{"formula": "rhombohedral FeLaO3", "case": "P = 5 GPa", "xc": "DFT-LDA", "DOS near EF (about ±0.2 eV) [states/eV per atom]": 0.661, "spin polarization around the Fermi energy [%]": -68.73, "maximum spin magnetic moment on a single atom [μB]": 2.594, "experiment": "FeLaO3 (orthorhombic perovskite, Pnma) at ambient pressure: ordered moment 4.6 μB (for Fe)"}
{"formula": "W3Ta2Hf", "sg": "Cmm2, orthorhombic", "xc": "PET-OMAD-S (machine-learned potential)", "incompressibility [GPa]": 202}
{"formula": "MgH2", "sg": "Fm-3m, cubic", "xc": "r2SCAN meta-GGA", "volume per atom [Å³/atom]": 8.7, "experiment": "MgH2 (P42/mnm): volume 10.27 Å³/atom (diffraction)"}
{"formula": "Zr3TaC2N2", "sg": "R-3m", "case": "+3% biaxial strain in the (0001) plane", "xc": "r2SCAN meta-GGA", "DOS near EF (about ±0.2 eV) [states/eV per atom]": 0.300, "strain energy [meV atom⁻¹]": 34.08, "mean biaxial stress (tension positive) [GPa]": 14.61}
{"formula": "TaSnZrSe4Te2", "sg": "Cm, monoclinic", "xc": "r2SCAN meta-GGA", "aggregate shear-wave velocity VS [km s⁻¹]": 1.336, "Debye temperature ΘD from the average sound velocity [K]": 143.3}
{"formula": "BiInK2Br6", "sg": "R3, rhombohedral", "xc": "HSE06 hybrid DFT", "enthalpy of formation [eV/atom]": -1.29}
{"formula": "MgAsSe3", "sg": "R-3", "xc": "HSE06+D3", "ρ [g/cm³]": 4.416, "nearest-neighbor distance averaged over all atoms [Å]": 2.392, "lattice parameter along the a axis [Å]": 6.482, "c lattice constant [Å]": 20.84, "mean As–neighbor distance (4 nearest neighbors) [Å]": 2.327}
{"formula": "SnMg3O", "sg": "Pm-3m, cubic", "xc": "HSE06 hybrid DFT", "remark": "without LO-TO splitting", "highest optical phonon frequency at Γ [cm⁻¹]": 312}
{"formula": "Al2TeSe4", "sg": "I4/m, tetragonal", "case": "-1% (001) biaxial strain", "xc": "TASK", "calculated lowest direct bandgap [eV]": 2.467}
{"formula": "MgZn3S3Se", "sg": "Amm2", "case": "-2% biaxial strain in the (001) plane", "xc": "r2SCAN meta-GGA", "strain energy [meV atom⁻¹]": 4.376, "mean biaxial stress (tension positive) [GPa]": -1.693}
{"formula": "Al3BN2P2", "sg": "P3m1", "xc": "HSE06 hybrid DFT", "DOS near EF (about ±0.2 eV) [states/eV per atom]": 0.018}
{"formula": "Ga2InSe2", "sg": "Cm, monoclinic", "case": "cell parameters taken from InGa2Te2", "xc": "r2SCAN meta-GGA", "frequency of the lowest Γ-point optical mode (negative values denote imaginary frequencies) [cm⁻¹]": 12.86}
{"formula": "gamma-Si3N4", "sg": "Fd-3m", "case": "+3.6% shear strain between [001] and [110]", "xc": "DFT (PBEsol)", "remark": "without LO-TO splitting", "highest optical phonon frequency at Γ [cm⁻¹]": 958, "experiment": "unstrained Si3N4 (P63/m): highest zone-centre phonon 1047 cm⁻¹ (Raman)"}
{"formula": "Mo4NbAl", "sg": "P-3m1, trigonal", "xc": "PET-OMat-S (machine-learned potential)", "volume per atom [Å³/atom]": 16.0}
{"formula": "AgZn2CoMg2", "sg": "C2/m, monoclinic", "xc": "PET-OMat-S (machine-learned potential)", "Voigt–Reuss–Hill shear modulus [GPa]": 39.06, "Hill-averaged Young's modulus [GPa]": 100.4, "Voigt-Reuss-Hill Poisson ratio ν_VRH": 0.285, "longitudinal sound velocity vl (polycrystalline) [km s⁻¹]": 4.695, "aggregate shear-wave velocity VS [km s⁻¹]": 2.575, "Debye temperature ΘD from the average sound velocity [K]": 337.3}
{"formula": "InPd2Zr", "sg": "Fm-3m, cubic", "xc": "r2SCAN meta-GGA", "lattice parameter along the a axis [Å]": 6.586, "ρ [g/cm³]": 9.739, "nearest-neighbor distance averaged over all atoms [Å]": 2.852, "experiment": "a = 6.553 Å (polycrystal, powder X-ray diffraction)"}
{"formula": "KIBr2", "sg": "P63/mmc", "xc": "DFT-LDA", "remark": "without LO-TO splitting", "highest optical phonon frequency at Γ [cm⁻¹]": 215}
{"formula": "AlPtRuTi", "sg": "P4mm, tetragonal", "xc": "TPSS", "enthalpy of formation [eV/atom]": -0.87}
{"formula": "ZnCoSb", "sg": "F-43m, cubic", "xc": "HISS", "remark": "without LO-TO splitting", "highest optical phonon frequency at Γ [cm⁻¹]": 238}
{"formula": "AlCuSe2", "sg": "Pm, monoclinic", "case": "P = 0.5 GPa", "xc": "r2SCAN0", "calculated lowest direct bandgap [eV]": 2.886, "experiment": "AlCuSe2 (chalcopyrite, I-42d) at ambient pressure: band gap 2.7 eV (298 K)"}
{"formula": "VTaGe4", "sg": "C2/m", "case": "at 20 GPa", "xc": "r2SCAN meta-GGA", "calculated band-gap energy [eV]": 0.00}
{"formula": "Zn4Ca2B4ON", "sg": "Cmmm, orthorhombic", "case": "cell parameters taken from Ca2Co4B4ON", "xc": "optB88-vdW", "DOS near EF (about ±0.4 eV) [states/eV per atom]": 0.216}
{"formula": "ThNF", "sg": "R-3m, rhombohedral", "case": "+0.75% (0001) biaxial strain", "xc": "HSE06 hybrid DFT", "calculated lowest direct bandgap [eV]": 3.282, "strain energy [meV atom⁻¹]": 1.512, "mean biaxial stress (tension positive) [GPa]": 2.043, "experiment": "unstrained ThNF (R-3m): band gap 3.0 eV (approximate experimental value)"}
{"formula": "Pb2Cd2S3Te", "sg": "R3m", "xc": "HSE06 hybrid DFT", "calculated lowest direct bandgap [eV]": 1.714}